Simulation summary

Compound; Space group; System; measured; Theory; Remark; Average volume per atom [A^3/atom]
InGaAl2N4; P-42m; +1% biaxial strain in the (001) plane; -; PET-OMAD-S (machine-learned potential); -; 12
SnGe2SiO8; Pmmm; +1% uniaxial strain along [010]; -; MACE-MPA-0+D3(BJ) (machine-learned potential); -; 10
SnGeO4; P21/c; +0.5% biaxial strain in the (001) plane; -; DFT (PBEsol); -; 11
Sb2RuAlO6; C2/m; -; -; DFT (PBEsol); -; 12
BaMnAu2; P4/mmm; -; -; DFT (PBEsol); -; 22
HgGa; P213; -2% uniaxial strain along [001]; -; PET-OMAD-S (machine-learned potential); doubtful; 22
antiferrodistortive strontium titanium trioxide; -; -; volume = 11.84 Å³/atom (diffraction); rigid-ion Morse (force field); doubtful; 12
tin(IV) oxide; P42/nmc; -; SnO2 (P42/mnm): volume = 11.91 Å³/atom (diffraction); SCAN; -; 11
Al3As2Sb; Imm2; +2% biaxial strain in the (001) plane; -; PBE+D3(BJ); -; 25
ZnMgGeO4; Imma; +2% uniaxial strain along [100]; -; rigid-ion Morse (force field); -; 10
titanium(III) oxide chloride; Pmmn; +3% biaxial strain in the (001) plane; unstrained TiOCl (Pmmn): volume = 17.14 Å³/atom (diffraction); DFT-LDA; -; 16
LuTlS2; R-3m; -1% uniaxial strain along [0001]; -; MACE-MPA-0 (machine-learned potential); -; 25
WCoCuAl; Pmm2; -; -; MACE-MPA-0 (machine-learned potential); doubtful: it relaxed to a cell whose proportions differ from the given one's by over 8%; 13
AlScN2; P3m1; -; -; PET-OMAD-S (machine-learned potential); -; 12
Al2YLaO6; R32; -; -; MACE-MPA-0 (machine-learned potential); -; 11
VNb4TaN6; P-6; +1% uniaxial strain along [1-100]; -; r2SCAN meta-GGA; -; 11
Au2Rb2I5Cl; Cm; -2% biaxial strain in the (100) plane; -; PET-OMat-S (machine-learned potential); -; 42
tantalum monoarsenide; I41md; -; -; DFT-LDA; -; 17
wolframite-type scandium orthotantalate; P2/c; -1% uniaxial strain along [100]; -; DFT (PBE); -; 12
PbRbIClBr; Pmmm; -; -; DFT-LDA; -; 40
Al6PN5; P31m; -; -; DFT (PBEsol); -; 12
InBi2N3; P-3m1; -; -; PET-OMat-S (machine-learned potential); -; 16
GaInSeTe; P-6m2; +3.6% uniaxial strain along [11-20]; -; PBE+D3(BJ); -; 30
In5P4As; R3m; +1.5% biaxial strain in the (0001) plane; -; DFT (PBE); -; 28